Simulation summary

| Formula | Space group | Case | Functional | Remark | Result | experiment |
|---|---|---|---|---|---|---|
| Fe3SnGe | R3m | - | DFT (r2SCAN) | doubtful: it includes the strain energy of another functional's geometry | formation enthalpy 0.04 eV per atom | - |
| Al4P2AsSb | Pmm2 | external pressure of 3 GPa | GLLB-SC | - | reciprocal of the direction-averaged inverse hole effective mass 0.383 m_e | - |
| Cs2PtCl6 | Fm-3m | - | GW (G0W0@PBE) | - | calculated energy gap 4.49 eV | optical gap 2.16 eV (powder) |
| Bi2Se | P-3m1 | - | PBE+D3(BJ) | - | a 4.185 angstrom; cell length c 23.96 angstrom; crystal density 9.083 g/cm³; mean nearest-neighbour (NN) spacing 3.019 angstrom | - |
| Pd2MnNiO4 | C2/m | - | hybrid DFT (HSE06) | - | net spin moment 0.64 μB/atom | - |
| HfO2 | Pca2_1 | - | DFT (PBEsol) | - | calculated direct band gap 4.631 eV | HfO2 (phase not stated): smallest direct gap 5.9 eV |
| GaAlO3 | R3c | - | GW (G0W0@PBE) | - | calculated energy gap 6.20 eV | GaAlO3 (alloy, R-3c): band gap 6.45 eV (film, XPS energy-loss onset) |
| BaSrZr2O6 | Cmmm | - | SevenNet-l3i5+D3(BJ) (machine-learned potential) | - | atomic volume 14.7 Å^3/atom | - |
| Ag2In2IClBr2 | P4mm | - | DFT (PBE) | - | lowest ω_opt(Γ) (< 0 if imaginary) 11.53 1/cm; mean electronic dielectric constant ε_∞ 4.570 | - |
| Au2Ag3In5Ga2 | Cm | - | DFT (PBEsol) | - | formation enthalpy -0.02 eV per atom | - |
| TiWO5 | Pmn2_1 | external pressure of 6 GPa | DFT (PBEsol) | - | atomic volume 12.7 Å^3/atom | - |
| Cr2AlBi | P21 | +3% biaxial strain in the (001) plane, other dimensions held | DFT (LDA) | - | mean nearest-neighbour (NN) spacing 2.562 angstrom; minimum distance from Bi to its nearest neighbors 2.633 angstrom; longest Bi–X distance (X = first-shell neighbor) 3.292 angstrom | - |